Computed values

formula, symmetry, case, lab value, method, result
tetragonal Ta₄Ru, "I4/m, tetragonal", -, -, DFT (r2SCAN), cell parameter a 7.292 Å; cell parameter along the c axis 3.200 Å; ρ 16.10 g/cm3; mean NN distance 2.766 Å
tetragonal Ti₂NbMn₃, "P4/mmm, tetragonal", -, -, DFT (r2SCAN), cell parameter a 2.998 Å; cell parameter along the c axis 8.962 Å; ρ 7.285 g/cm3; mean NN distance 2.588 Å; distance from niobium to the closest atom in its first coordination shell 2.600 Å; maximum first-shell Nb–neighbour separation r_max 2.600 Å
tetragonal CdSnSTe, "I4̄m2, tetragonal", -, -, DFT (r2SCAN), cell parameter a 5.979 Å; cell parameter along the c axis 11.77 Å; ρ 6.168 g/cm3; mean NN distance 2.810 Å
WMo3S4Se2Te2, P3m1, -, -, r2SCAN+D3(BJ), cell parameter a 3.284 Å; cell parameter along the c axis 51.92 Å; ρ 6.937 g/cm3; mean NN distance 2.502 Å
triclinic C₄H₈N₁₀O₈, "P1̄, triclinic", at 1 GPa, "C4H8N10O8 (P-1): a = 5.769, b = 7.321, c = 8.406 Å (single crystal, 296 K, single-crystal X-ray diffraction, on the paper's own axes)", r2SCAN+D3(BJ), cell parameter a 5.694 Å; unit-cell edge length b 7.177 Å; cell parameter along the c axis 7.965 Å; ρ 1.984 g/cm3; mean NN distance 1.197 Å; distance from carbon to the closest atom in its first coordination shell 1.311 Å
tetragonal RhPdNi₂Ge₂, "P4mm, tetragonal", -, -, DFT (r2SCAN), cell parameter a 3.560 Å; cell parameter along the c axis 6.241 Å; ρ 9.908 g/cm3; mean NN distance 2.392 Å
orthorhombic Ru₃CoAgAl₄, "Fmm2, orthorhombic", -, -, DFT (r2SCAN), cell parameter a 4.404 Å; unit-cell edge length b 13.10 Å; cell parameter along the c axis 8.669 Å; ρ 7.676 g/cm3; mean NN distance 2.536 Å; distance from cobalt to the closest atom in its first coordination shell 2.560 Å
V3SbRh12, Im-3m, -, -, DFT (r2SCAN), cell parameter a 7.633 Å; ρ 11.27 g/cm3; mean NN distance 2.649 Å
CsCl-type RuAl, -, -, "a = 2.992 Å (quoted from Fleischer et al.), density = 7.95 g/cm³ (B2)", DFT (r2SCAN), cell parameter a 2.982 Å; ρ 8.015 g/cm3; mean NN distance 2.583 Å
cubic Ge₇C, "P4̄3m, cubic", (111)-plane biaxial strain: -1.6%, -, DFT (r2SCAN), cell parameter a 5.363 Å; ρ 5.604 g/cm3; mean NN distance 2.209 Å; distance from germanium to the closest atom in its first coordination shell 2.090 Å; maximum first-shell Ge–neighbour separation r_max 2.423 Å; out-of-plane strain ε⊥ for the (111) orientation 0.669 %
rhombohedral Ga₅N₂PSb₂, "R3m, rhombohedral", at 5 GPa, -, DFT (r2SCAN), cell parameter a 3.696 Å; cell parameter along the c axis 46.97 Å; ρ 5.836 g/cm3; mean NN distance 2.169 Å; distance from phosphorus to the closest atom in its first coordination shell 2.287 Å; maximum first-shell P–neighbour separation r_max 2.291 Å
monoclinic Ba₂Bi₂O₅, "P2₁/c, monoclinic", -, "a = 7.341, b = 7.579, c = 6.072 Å (synchrotron X-ray and neutron powder diffraction, on the paper's own axes)", DFT (r2SCAN), cell parameter a 7.415 Å; unit-cell edge length b 7.542 Å; cell parameter along the c axis 6.168 Å; ρ 7.569 g/cm3; mean NN distance 2.212 Å; β (conventional cell) 100.7 deg
monoclinic Pd₄AuIn, "C2/m, monoclinic", (001)-plane biaxial strain: +0.8%, -, DFT (r2SCAN), cell parameter a 9.003 Å; unit-cell edge length b 3.982 Å; cell parameter along the c axis 5.735 Å; ρ 12.61 g/cm3; mean NN distance 2.825 Å; distance from indium to the closest atom in its first coordination shell 2.826 Å
rhombohedral Ge₄SF₆, "R3, rhombohedral", -, -, r2SCAN+rVV10, cell parameter a 8.274 Å; cell parameter along the c axis 9.365 Å; ρ 3.917 g/cm3; mean NN distance 1.942 Å
rhombohedral ZnGaAsS, "R3m, rhombohedral", (0001)-plane biaxial strain: -1.6%, -, hybrid DFT (HSE06), cell parameter a 3.878 Å; cell parameter along the c axis 19.41 Å; ρ 4.772 g/cm3; mean NN distance 2.369 Å; distance from arsenic to the closest atom in its first coordination shell 2.394 Å; maximum first-shell As–neighbour separation r_max 2.445 Å
monoclinic SnPt₃S₈, "C2/m, monoclinic", (100)-plane biaxial strain: -2.4%, -, r2SCAN+rVV10, cell parameter a 23.26 Å; unit-cell edge length b 3.492 Å; cell parameter along the c axis 6.040 Å; ρ 6.726 g/cm3; mean NN distance 2.391 Å; distance from platinum to the closest atom in its first coordination shell 2.374 Å
monoclinic GaBiS, "C2/m, monoclinic", -, -, HSE06+D3, cell parameter a 12.25 Å; unit-cell edge length b 3.882 Å; cell parameter along the c axis 7.525 Å; ρ 6.186 g/cm3; mean NN distance 2.470 Å; β (conventional cell) 111.2 deg
orthorhombic ordered Sn₀.₅Ge₀.₅InP₂, "Fmm2, orthorhombic", (001)-plane biaxial strain: -1.5%, -, DFT (r2SCAN), cell parameter a 7.842 Å; unit-cell edge length b 9.252 Å; cell parameter along the c axis 10.52 Å; ρ 4.742 g/cm3; mean NN distance 2.422 Å; distance from germanium to the closest atom in its first coordination shell 2.312 Å
tetragonal FePtCu₂, "I4̄m2, tetragonal", -, -, DFT-PBEsol, cell parameter a 3.693 Å; cell parameter along the c axis 7.299 Å; ρ 12.61 g/cm3; mean NN distance 2.596 Å
triclinic Pd₂Au₈InSn, "P1̄, triclinic", (001)-plane biaxial strain: -1.5%, -, DFT (r2SCAN), cell parameter a 5.171 Å; unit-cell edge length b 6.218 Å; cell parameter along the c axis 7.188 Å; ρ 15.87 g/cm3; mean NN distance 2.803 Å; distance from tin to the closest atom in its first coordination shell 2.790 Å
trigonal PtSSe, "P3m1, trigonal", (0001)-plane biaxial strain: -1.5%, -, r2SCAN+rVV10, cell parameter a 3.585 Å; cell parameter along the c axis 21.68 Å; ρ 8.427 g/cm3; mean NN distance 2.437 Å; distance from platinum to the closest atom in its first coordination shell 2.397 Å; maximum first-shell Pt–neighbour separation r_max 2.492 Å
monoclinic Mn₃IrRhS₈, "Cm, monoclinic", at 4 GPa, -, DFT-PBEsol, cell parameter a 11.52 Å; unit-cell edge length b 6.764 Å; cell parameter along the c axis 5.686 Å; ρ 5.610 g/cm3; mean NN distance 2.315 Å; average first-shell bond length around the S site 2.343 Å
monoclinic HfTiVTa₂C₅, "Pm, monoclinic", -, -, DFT (r2SCAN), cell parameter a 5.426 Å; unit-cell edge length b 3.131 Å; cell parameter along the c axis 12.83 Å; ρ 10.77 g/cm3; mean NN distance 2.170 Å; β (conventional cell) 98.14 deg
orthorhombic ordered SrSn₀.₇₅Si₀.₂₅, "Pmm2, orthorhombic", -3% strain applied along the [001] axis, -, DFT (r2SCAN), cell parameter a 4.461 Å; unit-cell edge length b 5.064 Å; cell parameter along the c axis 11.54 Å; ρ 4.680 g/cm3; mean NN distance 3.085 Å; distance from silicon to the closest atom in its first coordination shell 2.776 Å